Simulation summary

According to DFT-HSE06, YCoAl2(001) surface (Cmcm) (3.5 Å film) has a calculated band gap E_g of 0.00 eV.

According to rev-vdW-DF2, La4Po3Te (Pm-3m) has a bulk modulus B_0 of 54 GPa.

According to r2SCAN+D3(BJ), a two-dimensional structure of Ca2HgBr6 (C2/m) (3 layers) has a cleavage energy of 0.19 J/m^2.

At the HISS level, the (110) surface of Fe4ZnGa (C2/m) (14.0 Å film) (remark: doubtful) shows a spin polarisation near the Fermi level of -3.88 %.

At the PET-OMAD-S (machine-learned potential) level, Mg5IrPd4 (P4/mmm) shows a V/N of 15.3 Å3/atom.

At the r2SCAN+D3(BJ) level, Na substituting for Zr in Ti4Zr2C5 (C2/m) (1 in 6) shows a substitution energy E_sub of 3.86 eV.

According to DFT-PBEsol, Y2Cu7Al (P-4m2) has a density of states within about 0.4 eV of the Fermi energy of 0.520 states/eV per atom.

At the DFT-PBEsol level, Ti13Ni2(010) surface (P-1) (12.8 Å film) shows a specific surface energy of 2.25 J/m^2.

At the DFT-HSE06 level, Sr3ZnIn(001) surface (Cmcm) (8.5 Å film) (remark: doubtful: it includes the strain energy of another functional's geometry) shows a specific surface energy of 0.51 J/m^2.

At the DFT (LDA) level, Ge2TeSe6 (C2/m) shows a calculated band gap E_g of 0.00 eV.

According to TPSS, Cs2AgCuBr6 (I4/mmm) has a calculated max. energy gap near E_F of 2.155 eV and a calculated HOMO-LUMO gap of 0.097 eV.

According to SevenNet-l3i5 (machine-learned potential), D022 TaNi3(100) surface (7.2 Å film) has a specific surface energy of 2.00 J/m^2.

According to DFT-HSE06, SrAu2Zn2(100) surface (I4/mmm) (8.4 Å film) has an E_vac − E_F of 3.61 eV.

At the TM level, a Nb atom occupying a Ti lattice site (NbTi) in TiCoAl (I4mm) (1 in 9) (remark: doubtful: it includes the strain energy of another functional's geometry) shows a substitution energy E_sub of 0.29 eV.

According to TPSS, a neutral Ga monovacancy (VGa) in Mg6CuGa2 (P-62m) (27-atom cell) has a density of states within about 0.4 eV of the Fermi energy of 0.362 states/eV per atom.

According to DFT-r2SCAN, SnGe2SiO8 (P2/m) has a mean bond length at the Ge site for 6-fold coordination of 1.895 angstrom and a mean bond length at the Sn site for 6-fold coordination of 2.022 angstrom.

At the DFT-PBEsol level, α-iron shows a density of states within about 0.4 eV of the Fermi energy of 0.929 states/eV per atom, a spin polarisation near the Fermi level of 35.87 % and a max. atomic spin moment m_s of 2.142 μB. Experiment gives it an ordered moment of 2.2 μB (for Fe, neutron scattering).

At the DFT-PBEsol level, VIrCoAl(110) surface (F-43m) (8.3 Å film) shows a specific surface energy of 2.30 J/m^2.

At the DFT-PBEsol level, FeCoHfSi2 (I-4m2) (remark: without LO-TO splitting) shows a highest phonon wavenumber at q = 0 (without LO–TO splitting) of 516 cm⁻¹.

At the PET-OMat-S (machine-learned potential) level, a Cr atom occupying a Fe lattice site (CrFe) in FeRh4Si2 (R-3m) (1 in 4) shows a substitution energy E_sub of 0.19 eV.

According to BEEF-vdW, a Zn atom occupying a Pt lattice site (ZnPt) in Ti6PtSn (Pm-3) (1 in 4) has a density of states within about 0.4 eV of the Fermi energy of 1.196 states/eV per atom.

At the DFT-PBEsol level, YRu2GeSi(100) surface (I4mm) (6.2 Å film) shows a density of states within about 0.2 eV of the Fermi energy of 0.695 states/eV per atom.

At the DFT-HSE06 level, a neutral Ge vacancy (site 4 of 11) in SnGe15 (Amm2) (32-atom cell) shows a calculated HOMO-LUMO gap of 0.000 eV.

According to MACE-MPA-0 (machine-learned potential), neutral Cr on the Ga site (CrGa) in NbCr4Ga (F-43m) (24-atom cell, from the pure elements) has a formation energy of 0.96 eV.